DFT results

When cubic CuLiSb in F-43m is calculated with DFT-PBEsol, the mean atomic volume is 17.7 Å3/atom.

When Pb2HfO4 in P42/mbc is calculated with r²SCANh, the mean atomic volume is 18.0 Å3/atom.

We ran DFT-r2SCAN on rhombohedral AlCu2Ca in R-3m and found that its mean atomic volume is 19.2 Å3/atom.

When monoclinic ThSi3O8 in C2/m is calculated with DFT-r2SCAN, the mean atomic volume is 11.3 Å3/atom.

When orthorhombic Be3MgO4 in Pmn2_1 is calculated with DFT-r2SCAN, the mean atomic volume is 7.9 Å3/atom.

When orthorhombic CdHgTe2 in Cmmm is calculated with r²SCAN+rVV10, the mean atomic volume is 36.6 Å3/atom.

We ran r²SCAN+rVV10 on trigonal dicopper telluride in P-3m1 and found that its mean atomic volume is 18.7 Å3/atom.

We ran DFT-r2SCAN on trigonal Hf2CCl2 in P-3m1 and found that its mean atomic volume is 18.4 Å3/atom.

When tetragonal W2V9TiSi4 in P-4m2 is calculated with DFT-r2SCAN, the mean atomic volume is 13.3 Å3/atom.

We ran DFT-r2SCAN on La4LuBiV6O24 in C2 and found that its mean atomic volume is 13.0 Å3/atom.

When hexagonal VBaO3 in P6_3/mmc is calculated with DFT-r2SCAN, the mean atomic volume is 13.0 Å3/atom.

We ran r²SCAN+rVV10 on chalcopyrite lithium indium ditelluride and found that its mean atomic volume is 32.7 Å3/atom.

We ran rev-vdW-DF2 on monoclinic Hg3S2O7 in C2/c and found that its mean atomic volume is 17.4 Å3/atom.

When orthorhombic germanium(II) selenide is calculated with DFT-r2SCAN, the mean atomic volume is 24.8 Å3/atom. As measured, it has a volume of 22.91 Å³/atom (diffraction).

We ran DFT-HSE06 on tetragonal BeZnS2 in P-4m2 and found that its mean atomic volume is 17.0 Å3/atom.

We ran HSE06+D3 on orthorhombic BHSe in Pnnm and found that its mean atomic volume is 12.8 Å3/atom.

We ran r²SCAN+rVV10 on tetragonal magnesium germanium nitride in P-4m2 and found that its mean atomic volume is 11.6 Å3/atom.

When orthorhombic RuNi2NbTa2B4 in Pmm2 is calculated with DFT-PBEsol, the mean atomic volume is 10.5 Å3/atom.

We ran DFT-r2SCAN on Ag3Pb2Sn3P6 in I-43m and found that its mean atomic volume is 23.8 Å3/atom.

We ran DFT-PBEsol on tetragonal Sn2Y5Te5 in I4/mmm and found that its mean atomic volume is 28.3 Å3/atom.

We ran r²SCAN+U on rhombohedral RhCrF6 in R-3 and found that its mean atomic volume is 11.6 Å3/atom.

When rhombohedral PdFe2MgO6 in R3 is calculated with r²SCAN+U, the mean atomic volume is 10.3 Å3/atom.

We ran DFT-r2SCAN on cubic baria in F-43m and found that its mean atomic volume is 26.0 Å3/atom.

We ran optB86b-vdW on trigonal Al2Ge in P-3m1 and found that its mean atomic volume is 17.3 Å3/atom.